Calculated properties

Formula & Symmetry & System & Theory & Remark & Result & measured \\
\hline
TiCu$_3$ & P4/mmm & - & GGA-PBEsol & - & bulk modulus B 147 GPa & - \\
BaAg2SiTe3Se & Cm & - & r²SCAN & doubtful & direction-averaged optical dielectric constant 7.653; long-wavelength refractive index n$_∞$ averaged over polarisation directions 2.767 & - \\
HfTi$_2$GeO$_8$ & Cmmm & - & GGA-PBEsol & - & cell volume per atom 11 Å³/atom & - \\
LiBiOSe & P4/nmm & biaxial ε$_∥$ = -0.75%, (001) plane & SevenNet-l3i5+D3(BJ) (machine-learned potential) & - & cell volume per atom 17 Å³/atom & - \\
La2Zr2O7 & C2/m & - & GGA-PBEsol & - & heat of formation -3.4 eV per atom & La2Zr2O7 (Fd-3m): formation enthalpy -4102 kJ/mol (powder, 298 K, high-temperature oxide melt drop solution calorimetry) \\
Al2Se5 & I4/m & - & PBEsol+D3(BJ)-ATM & - & cell volume per atom 22 Å³/atom & - \\
Zr$_3$InB$_4$ & Pmmm & - & GGA-PBEsol & - & bulk modulus B 162 GPa & - \\
Ba$_2$GaAl & R3m & - & GGA-PBEsol & - & electronic density of states near the Fermi level (within about 0.2 eV) 0.708 states/eV per atom; mean Fermi velocity ⟨v$_F$⟩ 2.456 10⁵ m/s; polycrystalline shear modulus in the Voigt-Reuss-Hill approximation 9.45 GPa; E$_{VRH}$ 24.24 GPa; c$_{11}$ 55.98 GPa; c$_{12}$ 13.15 GPa & - \\
K$_2$NaSbS$_2$Se$_2$ & Fmm2 & - & GGA-PBEsol & - & harmonic average of the effective mass of holes over crystal directions 1.064 mₑ; polycrystalline shear modulus in the Voigt-Reuss-Hill approximation 6.61 GPa; E$_{VRH}$ 17.65 GPa; highest phonon frequency at q = 0 for the cell used in the calculation 348.0 cm⁻¹; Hill-averaged Poisson ratio 0.336; longitudinal sound velocity v$_l$ (polycrystalline) 2.827 km/s & - \\
Tl$_2$SiSe$_3$ & P$\bar{1}$ & biaxial ε$_∥$ = -2.4%, (001) plane & HSE & - & min. optical phonon freq. at Γ (imag. as negative) 23.67 cm⁻¹ & - \\
La$_2$Pd$_2$PAsO$_2$ & P4mm & - & GGA-PBEsol & - & cell volume per atom 18 Å³/atom & - \\
NaLi$_2$AgI$_4$ & I$\bar{4}$2m & - & HSE & - & calculated minimum direct band gap 4.242 eV & - \\
TiPd$_2$ & I4/mmm & ε_[001] = -1%, uniaxial & r²SCAN & - & length of lattice vector a 3.259 Å; lattice parameter c 8.581 Å; crystal density 9.502 g/cm^3; mean NN distance 2.673 Å; smallest first-neighbour distance of palladium 2.673 Å; longest Pd bond length in the first coordination shell 3.259 Å & unstrained TiPd2 (MoSi2 type, I4/mmm): a = 3.24, c = 8.48 Å \\
Ge$_3$Te$_4$ & R$\bar{3}$m & - & r2SCAN+rVV10 & - & heat of formation 0.0 eV per atom & - \\
NaIn$_3$P$_2$Te$_2$ & P$\bar{4}$m2 & in the AgIn$_3$P$_2$Te$_2$ lattice & PET-MAD-S 1.6 (machine-learned potential) & - & min. optical phonon freq. at Γ (imag. as negative) 17.45 cm⁻¹ & - \\
Cd$_4$Se$_3$Te & R3m & - & HSE & - & cell volume per atom 31 Å³/atom & - \\
YGa3N4 & Pmm2 & on the lattice of InGa3N4 & HSE & - & min. optical phonon freq. at Γ (imag. as negative) 104.6 cm⁻¹ & - \\
LiBeN & P6$_3$/mmc & - & r²SCAN & - & length of lattice vector a 2.863 Å; lattice parameter c 6.480 Å; crystal density 2.162 g/cm^3; mean NN distance 1.874 Å & - \\
Al$_4$BP$_4$Sb & R3m & P = 3 GPa & SevenNet-l3i5 (machine-learned potential) & - & min. optical phonon freq. at Γ (imag. as negative) 49.22 cm⁻¹ & - \\
wolframite-type ScNbO$_4$ & - & ε = +2% along [001], all other strain components zero & r²SCAN & - & min. optical phonon freq. at Γ (imag. as negative) 132.1 cm⁻¹; direction-averaged optical dielectric constant 4.996; long-wavelength refractive index n$_∞$ averaged over polarisation directions 2.235 & - \\
Sr$_2$Pd & I4/mmm & - & MACE-MPA-0 (machine-learned potential) & - & polycrystalline shear modulus in the Voigt-Reuss-Hill approximation 10.07 GPa; E$_{VRH}$ 26.04 GPa; c$_{11}$ 53.53 GPa; c$_{12}$ 10.11 GPa; c$_{13}$ 8.51 GPa; c$_{33}$ 32.87 GPa & - \\
NbMoN & P4/nmm & - & MACE-MPA-0 (machine-learned potential) & - & cell volume per atom 12 Å³/atom & - \\
PbZn3TeSe3 & Pm & - & GGA-PBEsol & - & heat of formation -0.5 eV per atom & - \\
GaB$_2$As$_3$ & P3m1 & in the GaB$_2$P$_3$ lattice & LDA & - & electronic density of states near the Fermi level (within about 0.2 eV) 0.101 states/eV per atom & - \\